Within GGA-PBEsol, orthorhombic TiW$_{2}$NbO$_{8}$ [Pmmm] is found to have a volume of 11.0 Å³/atom.
monoclinic SnGe$_{5}$N$_{8}$ [Pm] was studied in GGA-PBEsol, where its static dielectric constant equals 11.9.
Within SevenNet-0 (machine-learned potential), a neutral silicon vacancy (next to 2 Ge and 2 Si) in orthorhombic GeSi$_{2}$ [Imm2] (supercell size: 30 atoms, chemical potential limit: Ge-rich) is found to have a formation energy of 1.87 eV.
Within GGA-PBE, L10 FePt [P4/mmm] is found to have a density of states within about 0.2 eV of the Fermi level of 0.617 states/eV per atom, a mean Fermi velocity of 5.213 10⁵ m/s, a spin polarisation near the Fermi level of -36.47 % and a largest spin moment on one atom of 2.828 μB. In experiments on it, the ordered moment is 2.8 μB (for Fe, by neutron diffraction, on a bulk sample).
Within PBE+D3(BJ), a sheet of BiSbSe3 [R3m] (1 layer) (remark: doubtful) is found to have an electron affinity of 4.88 eV.
cubic Y$_{3}$HoN$_{4}$ [Pm-3m] was studied in GGA-PBE, where its magnetic moment equals 0.51 μB/atom.
monoclinic Ge$_{11}$AsSi$_{4}$ [Cm] (pair in the close arrangement) was studied in GGA-PBEsol (remark: doubtful), where its interaction energy of the pair (negative for attraction) equals 0.020 eV.
Within PET-MAD-S 1.6+D3(BJ) (machine-learned potential), orthorhombic AlB$_{3}$N$_{4}$ [Amm2] is found to have a volume of 7.0 Å³/atom.
the trigonal Al$_{2}$GaP$_{2}$As(11-20) surface [P3m1] (5.9 Å thick) was studied in HSE06@PBE, where its electron affinity equals 4.79 eV.
Within GGA-PBEsol, the orthorhombic LaSbO$_{4}$(100) surface [Pbcn] (8.1 Å thick) is found to have a surface energy of 1.17 J/m2.
monoclinic Ag$_{2}$CuSn [P2$_{1}$/m] was studied in GGA-PBEsol, where its lattice constant a equals 4.889 Å, its lattice constant b equals 4.547 Å, its lattice constant c equals 6.040 Å, its density equals 9.845 g/cm³, its mean distance to the nearest neighbour equals 2.740 Å and its β of the conventional cell equals 90.34 °.
Within GGA-PBEsol, the orthorhombic CaMgSi(010) surface [Pnma] (6.6 Å thick) is found to have a mean distance to the nearest neighbour of 2.764 Å, a distance between the film's outermost nuclei of 4.880 Å and a shortest distance between two atoms of 2.624 Å.
Within GGA-PBE, a boron-on-silicon substitution (site 2 of 2) in coesite (SiO$_{2}$) [C2/c] (1-in-8 replacement) is found to have a lattice constant a of 7.168 Å, a lattice constant b of 12.40 Å, a lattice constant c of 7.157 Å, a mean distance from the doped site to its 4 nearest neighbours of 1.470 Å and a change in volume per atom of -3.467 %.
Within GGA-PBEsol, the monoclinic Ni$_{2}$GeSi(100) surface [P2$_{1}$] (9.2 Å thick) is found to have a surface energy of 0.77 J/m2.
Within PBE+D3(BJ), the (010) surface of Ge2N2O [Cmc21] (5.8 Å film) is found to have an electron affinity of 4.99 eV.
Within PBE+D3(BJ), a two-dimensional (2D) nanosheet of rhombohedral GaS [R-3m] (2-layer slab) is found to have an electron affinity of 3.87 eV.
the monoclinic KHS(010) surface [P2$_{1}$/m] (12.2 Å thick) was studied in GGA-PBE (remark: doubtful: it includes the strain energy of another functional's geometry), where its surface energy equals 0.20 J/m2.
Within PBE+D3(BJ), a two-dimensional (2D) nanosheet of monoclinic Hf$_{2}$ZrS$_{5}$Se [Cm] (2-layer slab) is found to have a calculated band gap of 0.83 eV.
Within revPBE+D3(BJ), neutral antisite germanium on the tin sublattice in monoclinic SnGeSiN$_{4}$ [P2$_{1}$/m] (28-atom supercell, elemental reference states) (remark: doubtful: it includes the strain energy of another functional's geometry) is found to have a formation energy of -0.59 eV.
Within PET-OMAD-S (machine-learned potential), rhombohedral SnGe [R-3m] is found to have a volume of 28.8 Å³/atom.
Within DFT-LDA, the alpha-W(111) surface (3.6 Å thick) is found to have a work function of 4.50 eV. As measured, it has a work function of 4.6 eV ((111) face, clean substrate before CO adsorption).
K2BiSbF12 [Cmmm] was studied in GGA-PBE, where its energy of mixing from KBiF6 and KSbF6 in the P42/mcm structure equals 0.392 meV/atom.
Within revPBE, the (001) surface of PdAg2 [Immm] (4.3 Å film) is found to have a density of states at the Fermi level of 0.362 states/eV per atom.
Within HSE, cubic Cu$_{4}$OS [P-43m] is found to have a calculated band gap of 2.40 eV.
cubic NiAsSe [P2$_{1}$3] was studied in GGA-PBE, where its formation energy equals -0.29 eV/atom.
Within r²SCAN, a neutral beryllium vacancy (14-fold site) in tetragonal Be$_{12}$Ti (periodic cell with 52 atoms) is found to have a density of states within about 0.4 eV of the Fermi level of 0.212 states/eV per atom.
Zr substituting for Sc in wolframite-type ScTaO4 [P2/c] (1 in 4) was studied in GGA-PBEsol (remark: doubtful: it includes the strain energy of another functional's geometry), where its substitution energy equals 1.86 eV.
The (11-20) surface of ScCu2N2I [P-6m2] (9.7 Å film) was studied in r²SCAN, where its mean distance to the nearest neighbour equals 2.105 Å, its distance between the film's outermost nuclei equals 9.748 Å and its shortest distance between two atoms equals 1.913 Å.
the orthorhombic KCdCl$_{3}$(010) surface [Pnma] (6.1 Å thick) was studied in GGA-PBE, where its surface energy equals 0.14 J/m2.
YInAl4N6 [Cm] was studied in PET-OMAD-S (machine-learned potential), where its volume equals 12.1 Å³/atom.
tetragonal In$_{2}$GaSb$_{3}$ [I-4m2] was studied in GGA-PBE, where its lowest optical phonon at the zone centre (negative if imaginary) equals 38.35 cm⁻¹.
Within PW91, the fcc Cd(111) surface (17.7 Å thick) is found to have a calculated band gap of 0.00 eV. Measurements on bulk Cd (P63/mmc) find a band gap of 0 eV (a metal, no gap).